r²SCAN predicts that the PdV(100) surface in #62 (13.8 Å film) has a D(E) averaged from about 0.2 eV below to about 0.2 eV above E$_{F}$ of 0.765 states/eV per atom, a spin polarization near E$_{F}$ of 33.52 % and a maximum site-projected spin moment of 2.309 μ_B.

PBEsol predicts that La$_{4}$BBrCl$_{4}$ in #12 has a D(E) averaged from about 0.2 eV below to about 0.2 eV above E$_{F}$ of 0.466 states/eV per atom, a Hill shear modulus of 10.15 GPa, a VRH Young's modulus of 26.11 GPa, a Hill-averaged Poisson ratio of 0.286, a polycrystalline P-wave velocity of 2.780 km s⁻¹ and a transverse wave speed c$_{T}$ in a polycrystalline solid of 1.521 km s⁻¹.

PBEsol gives the (110) surface of La4AgIn in P4/mmm (11.1 Å film) a D(E) averaged from about 0.2 eV below to about 0.2 eV above E$_{F}$ of 1.232 states/eV per atom.

WC predicts that the Zr$_{3}$Hf$_{2}$C$_{5}$(100) surface in #12 (4.7 Å film) has a D(E) averaged from about 0.2 eV below to about 0.2 eV above E$_{F}$ of 0.820 states/eV per atom.

HSE06 gives the Al$_{3}$AuIr$_{2}$Zr$_{3}$(10$\bar{1}$0) surface in #189 (12.6 Å film) a D(E) averaged from about 0.2 eV below to about 0.2 eV above E$_{F}$ of 0.390 states/eV per atom.

HSE06 gives the (100) surface of ScNi2Al2 in P4/nmm (5.7 Å film) a D(E) averaged from about 0.2 eV below to about 0.2 eV above E$_{F}$ of 0.513 states/eV per atom.

LDA gives the (110) surface plane of YMnAu4 in P4/mmm, #123 (10.0 Å film) a D(E) averaged from about 0.2 eV below to about 0.2 eV above E$_{F}$ of 0.528 states/eV per atom, a spin polarization near E$_{F}$ of -24.12 % and a maximum site-projected spin moment of 4.116 μ_B.

r2SCAN+SOC gives the Pd$_{8}$Rh(110) surface in #139 (5.8 Å film) (remark: doubtful) a D(E) averaged from about 0.2 eV below to about 0.2 eV above E$_{F}$ of 2.019 states/eV per atom.

LDA predicts that the AlGaAsSb(010) surface in #8 (5.3 Å film) has a D(E) averaged from about 0.2 eV below to about 0.2 eV above E$_{F}$ of 0.320 states/eV per atom.

HSE06 gives Rh$_{2}$PrSi$_{2}$ in #139 a D(E) averaged from about 0.2 eV below to about 0.2 eV above E$_{F}$ of 0.301 states/eV per atom, a spin polarization near E$_{F}$ of 3.62 % and a maximum site-projected spin moment of 2.013 μ_B. Measurements on Rh2PrSi2 (I4/mmm) find an ordered moment of 2.99 μB (polycrystal, for Pr, neutron diffraction).

mBEEF gives the Cu$_{4}$Ni$_{2}$Ca(101) surface in #139 (11.3 Å film) a D(E) averaged from about 0.2 eV below to about 0.2 eV above E$_{F}$ of 0.481 states/eV per atom.

r²SCAN predicts that the InIr$_{2}$U$_{2}$(100) surface in #127 (7.6 Å film) has a D(E) averaged from about 0.2 eV below to about 0.2 eV above E$_{F}$ of 1.111 states/eV per atom, a spin polarization near E$_{F}$ of 66.03 % and a maximum site-projected spin moment of 2.485 μ_B.

HSE12s gives the (11-20) surface of LaScSe2 in R-3m (7.9 Å film) a D(E) averaged from about 0.2 eV below to about 0.2 eV above E$_{F}$ of 0.539 states/eV per atom.

PBEsol gives the CuPdLa$_{2}$Ge$_{2}$(11$\bar{2}$0) surface in #187 (8.6 Å film) a D(E) averaged from about 0.2 eV below to about 0.2 eV above E$_{F}$ of 0.836 states/eV per atom.

vdW-DF-cx predicts that Sc$_{6}$Te$_{2}$Se in #12 has a D(E) averaged from about 0.2 eV below to about 0.2 eV above E$_{F}$ of 0.825 states/eV per atom.

WC predicts that AgAu$_{4}$Mn in #123 (remark: not the ground state) has a D(E) averaged from about 0.2 eV below to about 0.2 eV above E$_{F}$ of 0.386 states/eV per atom, a spin polarization near E$_{F}$ of -21.14 % and a maximum site-projected spin moment of 3.980 μ_B.